Within r2SCAN meta-GGA, Ti₃Fe₂Be (P4/mmm) is found to have a magnetic moment per atom of 0.0 μB/atom. La₁₁V₄O₂₆ (P1̄) was studied in r2SCAN meta-GGA (remark: the magnetic order is undecided), where its magnetic moment per atom equals 0.0 μB/atom. Within r2SCAN meta-GGA, LiBaAgAs2 (I-4m2) is found to have a magnetic moment per atom of 0.0 μB/atom. Al₂CS (I4̄2d) was studied in r2SCAN meta-GGA, where its magnetic moment per atom equals 0.0 μB/atom. Within r2SCAN+rVV10, CuCo₂S₄ (Fd3̄m) is found to have a magnetic moment per atom of 0.0 μB/atom. HfZr₂N₄ (Cmcm) was studied in r2SCAN meta-GGA, where its magnetic moment per atom equals 0.0 μB/atom. Within r2SCAN+rVV10, BaPtAs₂ (Cmcm) is found to have a magnetic moment per atom of 0.0 μB/atom. Na₆Ca₃U₂O₁₂ (C2) was studied in r2SCAN meta-GGA, where its magnetic moment per atom equals 0.0 μB/atom. Within r2SCAN+U, Sr6FeRh3O12 (R32) (remark: the magnetic order is undecided) is found to have a magnetic moment per atom of 0.2 μB/atom. Experimentally, Ti2FeRh5B2 (P4/mbm) has a saturation moment per atom of 0.23 μB (5 K, at 7 T). Within r2SCAN meta-GGA, Ti₂FeRh₅B₂ (P4/mbm) (remark: the magnetic order is undecided) is found to have a magnetic moment per atom of 0.4 μB/atom. Ca2RuIrO6 (P21/c) was studied in r2SCAN meta-GGA (remark: the magnetic order is undecided), where its magnetic moment per atom equals 0.3 μB/atom. Measurements on Co0.5Ni0.5 (alloy, fcc, Fm-3m) find a saturation moment per atom of 1.173 μB (298 K). CoNi (Fd-3m) was studied in r2SCAN meta-GGA, where its magnetic moment per atom equals 1.3 μB/atom. Within r2SCAN meta-GGA, Ti₆NbRh₅ (Immm) is found to have a magnetic moment per atom of 0.0 μB/atom. V₂SiO₄ (Fd3̄m) was studied in r2SCAN+U, where its magnetic moment per atom equals 0.0 μB/atom. In the lab, NaFeO2 (R-3m) shows a saturation moment per atom of 1.25 μB (in a saturating field, pulsed-field magnetization to 25 T). O3-NaFeO₂ was studied in r2SCAN+U, where its magnetic moment per atom equals 0.0 μB/atom. wurtzite HgSe (P6₃mc) was studied in r2SCAN+rVV10, where its magnetic moment per atom equals 0.0 μB/atom.